Computed values

compound & symmetry & case & method & remark & result & lab value \\
\hline
FeMn$_5$Ge$_2$ & Amm2 & applied [100]–[010] shear of +3% & LDA & - & DOS near E$_F$ (about ±0.2 eV) 0.838 states/eV per atom; spin polarisation near the Fermi level 23.07 %; largest local magnetic moment (spin contribution) 1.725 Bohr magnetons; E$_{strained}$ − E$_{unstrained}$ 2.447 meV per atom; shear component of the stress tensor 2.313 GPa & - \\
Ga$_2$B$_2$AsPSb$_2$ & Pm & - & PBE & - & density ρ 5.191 g/cm³; average nearest-neighbor distance ⟨d$_{NN}$⟩ 2.247 angstrom; cell length a 6.795 angstrom; b lattice parameter 3.790 angstrom; c 6.808 angstrom; angle β between the conventional lattice vectors a and c 111.3 degrees & - \\
BAlAs$_2$ & P3m1 & - & PBE & - & arithmetic mean of the Voigt and Reuss shear moduli 57.86 GPa; Young's modulus E in the Hill approximation 141.2 GPa; elastic tensor component C$_{11}$ 158.4 GPa; elastic tensor component C$_{12}$ 40.02 GPa; elastic tensor component C$_{13}$ 34.10 GPa & - \\
vacancy-ordered double perovskite rubidium hexabromostannate & - & - & GW (G0W0 from PBE) & - & calculated E$_g$^dir 3.292 eV & - \\
CaFCl & P4/nmm & +1.5% (001) biaxial strain & MACE-MPA-0 (machine-learned potential) & - & volume per atom 17.6 A^3/atom & unstrained CaFCl (P4/nmm): volume = 17.23 Å³/atom (diffraction) \\
Ga$_2$NP & P$\bar{6}$m2 & - & vdW-DF2 & doubtful: it relaxed to a cell whose proportions differ from the given one's by over 8% & volume per atom 22.1 A^3/atom & - \\
TiNaKF$_6$ & F$\bar{4}$3m & - & PBE & - & static dielectric constant κ 6.7 & - \\
NiFeP$_2$Br$_2$ & Pm & at 6 GPa & LDA & - & volume per atom 15.4 A^3/atom & - \\
ZrWSn2Se4S4 & C2/m & +1.5% biaxial strain in the (100) plane & LDA & doubtful: the average over energy may be far from the value at the Fermi level itself, and can even change the other way & DOS near E$_F$ (about ±0.4 eV) 0.435 states/eV per atom & - \\
ordered ZnS$_{0.5}$Se$_{0.5}$ & P3m1 & - & GLLB-SC & - & calculated E$_{gap}$ 2.65 eV & - \\
Bi$_8$Te$_9$ & R$\bar{3}$m & - & LDA & doubtful: it includes the strain energy of another functional's geometry & ΔE$_f$ -0.19 eV/atom & formation enthalpy = -286.9 kJ/mol, or -0.1749 eV/atom (powder, 298 K, EMF of concentration cells) \\
Pd3Nb2S8 & Pbam & - & PBEsol & - & ΔE$_f$ -0.77 eV/atom & - \\